DFT (PBEsol) gives C1 N3 Nb2 Ti2 [No. 47] (+1% equibiaxial strain in (100)) a lattice constant a of 3.035 Å, a lattice constant b of 4.354 Å, a lattice constant c of 6.195 Å, a density of 6.807 g/cm³, a mean distance to the nearest neighbour of 2.156 Å and a shortest distance from Nb to its first shell of neighbours of 2.135 Å.
DFT (PBEsol) predicts that ordered K₀.₅Li₀.₅NbO₃ [No. 155] (under an applied pressure of 8 GPa) has a lattice constant a of 5.363 Å, a lattice constant c of 13.58 Å, a density of 4.829 g/cm³, a mean distance to the nearest neighbour of 2.027 Å, a shortest distance from Nb to its first shell of neighbours of 1.946 Å and a longest distance from Nb to its first shell of neighbours of 1.984 Å.
DFT (PBE) gives potassium tetrabromoplatinate [No. 123] (+0.8% equibiaxial strain in (001)) a lattice constant a of 7.559 Å, a lattice constant c of 4.462 Å, a density of 3.862 g/cm³, a mean distance to the nearest neighbour of 2.759 Å, a shortest distance from Br to its first shell of neighbours of 2.467 Å and a longest distance from Br to its first shell of neighbours of 2.467 Å. When unstrained K2PtBr4 (P4/mmm) is measured, a = 7.35, c = 4.326 Å (cell quoted from ICSD 6063).
DFT-LDA gives ilmenite-type MgGeO3 [R-3] (+1.5% uniaxial strain along [11-20]) a lattice constant a of 4.919 Å, a lattice constant c of 13.56 Å, a density of 5.030 g/cm³, a mean distance to the nearest neighbour of 1.890 Å, a shortest distance from Ge to its first shell of neighbours of 1.857 Å and a longest distance from Ge to its first shell of neighbours of 1.960 Å. Measurements on unstrained MgGeO3 (R-3) find a = 4.937, c = 13.741 Å (298 K, X-ray powder diffraction). Measurements on unstrained MgGeO3 (ilmenite, R-3) find a density of 4.97 g/cm³.
DFT (PBE) predicts that Cs1 F13 P4 [No. 82] has a lattice constant a of 9.936 Å, a lattice constant c of 6.889 Å, a density of 2.460 g/cm³, a mean distance to the nearest neighbour of 1.756 Å, a shortest distance from P to its first shell of neighbours of 1.610 Å and a longest distance from P to its first shell of neighbours of 1.646 Å.
DFT (PBE) gives Co3 Fe4 Ni1 [No. 229] a lattice constant a of 5.691 Å, a density of 8.268 g/cm³, a mean distance to the nearest neighbour of 2.464 Å, a shortest distance from Co to its first shell of neighbours of 2.464 Å and a longest distance from Co to its first shell of neighbours of 2.464 Å.
r2SCAN meta-GGA gives C4 Mo1 Nb1 Ta2 [No. 25] (under an applied pressure of 5 GPa) a lattice constant a of 2.996 Å, a lattice constant b of 5.695 Å, a lattice constant c of 5.193 Å, a density of 11.22 g/cm³, a mean distance to the nearest neighbour of 2.214 Å and a mean distance from the Ta site to its 6 nearest neighbours of 2.248 Å.
DFT (PBE) gives In1 Se3 Zr2 [No. 164] a lattice constant a of 3.852 Å, a lattice constant c of 11.55 Å, a density of 5.976 g/cm³ and a mean distance to the nearest neighbour of 2.836 Å.
DFT (PBEsol) gives Ge2 Ni6 P1 [No. 189] (-1% equibiaxial strain in (0001)) a lattice constant a of 6.039 Å, a lattice constant c of 3.228 Å, a density of 8.608 g/cm³, a mean distance to the nearest neighbour of 2.272 Å, a shortest distance from P to its first shell of neighbours of 2.211 Å and a longest distance from P to its first shell of neighbours of 2.330 Å.
DFT (PBEsol) predicts that Pb2ZrTiO6 [Amm2] has a lattice constant a of 4.021 Å, a lattice constant b of 8.008 Å, a lattice constant c of 8.366 Å, a density of 8.007 g/cm³, a mean distance to the nearest neighbour of 2.039 Å and a shortest distance from Zr to its first shell of neighbours of 1.979 Å.
r2SCAN+D3(BJ) predicts that SnMgO2 [P4mm] (at 8 GPa) has a lattice constant a of 3.745 Å, a lattice constant c of 4.037 Å, a density of 5.134 g/cm³, a mean distance to the nearest neighbour of 2.013 Å, a shortest distance from Mg to its first shell of neighbours of 1.967 Å and a longest distance from Mg to its first shell of neighbours of 1.967 Å.
DFT (PBE) predicts that VMoN2 [P63/mmc] (-0.8% biaxial strain in the (0001) plane) has a lattice constant a of 2.772 Å, a lattice constant c of 11.09 Å, a density of 7.872 g/cm³, a mean distance to the nearest neighbour of 2.088 Å, a shortest distance from V to its first shell of neighbours of 2.058 Å and a longest distance from V to its first shell of neighbours of 2.058 Å.
r2SCAN meta-GGA predicts that platinum digermanide [No. 58] (+2% equibiaxial strain in (001)) has a lattice constant a of 5.877 Å, a lattice constant b of 6.339 Å, a lattice constant c of 2.897 Å, a density of 10.47 g/cm³, a mean distance to the nearest neighbour of 2.538 Å and a shortest distance from Ge to its first shell of neighbours of 2.532 Å. In the lab, PtGe2 (Pnnm) shows a = 5.779, b = 6.197, c = 2.914 Å (diffraction, on the paper's own axes).
DFT (PBEsol) predicts that ordered Mg₀.₂₅Cd₀.₇₅Se₀.₅Te₀.₅ [No. 156] has a lattice constant a of 4.424 Å, a lattice constant c of 28.88 Å, a density of 5.257 g/cm³ and a mean distance to the nearest neighbour of 2.685 Å.
DFT (PBEsol) gives PdPtTe2 [P-3m1] a lattice constant a of 4.204 Å, a lattice constant c of 5.606 Å, a density of 10.77 g/cm³, a mean distance to the nearest neighbour of 2.789 Å, a shortest distance from Pd to its first shell of neighbours of 2.803 Å and a longest distance from Pd to its first shell of neighbours of 2.822 Å.
r2SCAN meta-GGA predicts that Ba2 O6 Sn1 Ti1 [No. 123] (under uniaxial strain of +1.2% in the [001] direction) has a lattice constant a of 5.727 Å, a lattice constant c of 4.128 Å, a density of 6.590 g/cm³, a mean distance to the nearest neighbour of 2.179 Å, a shortest distance from Ti to its first shell of neighbours of 1.974 Å and a longest distance from Ti to its first shell of neighbours of 2.064 Å.